First-principles data

monoclinic Cu2TiZr (Cm), uniaxially strained by +0.5% along [001]
functional: DFT-PBEsol
lattice parameter a: 8.820 angstrom
length of lattice vector b: 6.416 angstrom
unit-cell edge length c: 7.348 angstrom
theoretical density: 7.261 g cm⁻³
average nearest-neighbour interatomic distance: 2.639 angstrom
minimum distance from Ti to its nearest neighbors: 2.606 angstrom

14H-CSi (P3m1), -0.8% (0001) biaxial strain
functional: MACE-MPA-0 (machine-learned potential)
mean atomic volume: 10.4 Å^3/atom
experiment: unstrained CSi (P3m1): volume 10.35 Å³/atom (diffraction)

tetragonal InN2Sc (P4/mmm)
functional: DFT-PBE
C33: 275.6 GPa
C44: 125.7 GPa

La2FeIn6Sn2 (P4/mmm)
functional: DFT-PBE
theoretical E_CBM − E_VBM over the mesh k-points only (may exceed the true Eg, taken as 0 if below 0.1 eV): 0.00 eV

FeAl (Pm-3m), -0.8% biaxial strain in the (001) plane
functional: PET-OMat-S (machine-learned potential)
mean atomic volume: 11.8 Å^3/atom
experiment: unstrained FeAl (Pm-3m): volume 12.32 Å³/atom (diffraction)

Na3ClI2 (P-3m1), +3% biaxial strain in the (0001) plane
functional: SevenNet-0 (machine-learned potential)
mean atomic volume: 31.5 Å^3/atom

TiSiC2 (P63mc), -1.6% biaxial strain in the (11-20) plane
functional: DFT-PBE
remark: doubtful: the k-points may have missed a band edge, or a crossing of bands
average electron effective mass: 0.67 m_e

fcc Ir (Fm-3m)
functional: DFT-PBEsol
K0: 388 GPa
experiment: bulk modulus 383 GPa (fcc, powder, 300 K, diamond-anvil cell x-ray diffraction)

orthorhombic Al2AsGaP2 (Imm2)
functional: PET-OMat-S (machine-learned potential)
K0: 74 GPa

monoclinic CSi5 (C2/m)
functional: DFT-PBEsol
ΔHf: 0.15 eV atom⁻¹

orthorhombic Li3NbO4 (Pnma)
functional: PET-OMat-S+D3(BJ) (machine-learned potential)
VRH shear modulus G: 25.52 GPa
VRH-averaged elastic modulus E: 66.65 GPa
νH: 0.306
polycrystalline P-wave velocity: 5.322 km/s
aggregate shear-wave velocity VS: 2.816 km/s
Debye temperature (elastic): 415.6 K

tetragonal AlCoNiTi (P4mm)
functional: SCAN
ΔHf: -0.56 eV atom⁻¹

RbC8 (Fddd), -0.75% uniaxial strain along [010]
functional: DFT-r2SCAN
lattice parameter a: 4.962 angstrom
length of lattice vector b: 8.520 angstrom
unit-cell edge length c: 22.58 angstrom
theoretical density: 2.526 g cm⁻³
average nearest-neighbour interatomic distance: 1.614 angstrom
minimum distance from Rb to its nearest neighbors: 3.160 angstrom
experiment: RbC8 (Fddd): a = 4.926, b = 8.532, c = 22.471 Å (X-ray diffraction, on the paper's own axes)

trigonal Al10NbTi (P312)
functional: PET-OMat-S (machine-learned potential)
VRH shear modulus G: 61.79 GPa
VRH-averaged elastic modulus E: 153.0 GPa
C11: 159.7 GPa
C12: 61.47 GPa
C13: 61.61 GPa
C33: 191.1 GPa

bcc W
functional: WC
density of states within about 0.2 eV of the Fermi energy: 0.464 states/eV per atom
⟨vF⟩: 8.034 10⁵ m/s
VRH shear modulus G: 154.8 GPa
VRH-averaged elastic modulus E: 400.0 GPa
C11: 540.0 GPa
C12: 211.4 GPa
experiment: shear modulus 150 GPa (approximate), Young's modulus 410 GPa (bcc, 293 K), C11 500 GPa (single crystal, 298 K), C12 198 GPa (bcc, single crystal, 298 K)

monoclinic GaGeO6Si (P2), -0.75% (010) biaxial strain
functional: DFT (LDA)
theoretical bandgap energy: 0.00 eV

O2Ti-II
functional: DFT-PBEsol
mean atomic volume: 10.1 Å^3/atom
experiment: O2Ti (P42/mnm): volume 10.38 Å³/atom (diffraction)

hexagonal ReSe4W (P-6m2), external pressure of 2 GPa
functional: DFT (LDA)
density of states within about 0.2 eV of the Fermi energy: 0.511 states/eV per atom

trigonal CaMg2Sb2 (P-3m1)
functional: DFT-PBEsol
remark: without LO-TO splitting
ω_max(Γ): 256 cm⁻¹

VS2, sheet, +3% uniaxial strain in its plane, at right angles to a shortest lattice vector
functional: DFT (LDA)
vacuum work function: 6.16 eV

hexagonal Ru3W (P63/mmc)
functional: DFT-PBEsol
density of states within about 0.2 eV of the Fermi energy: 1.019 states/eV per atom

tetragonal NbO2 (I41/amd)
functional: DFT-PBE
density of states within about 0.2 eV of the Fermi energy: 0.247 states/eV per atom

monoclinic AsGa3In4P6 (Cm), under +3.38% shear between [010] and [100]
functional: DFT-PBEsol
theoretical bandgap energy: 0.64 eV

rhombohedral AlGa3P4 (R3m)
functional: DFT-PBEsol
mean atomic volume: 20.2 Å^3/atom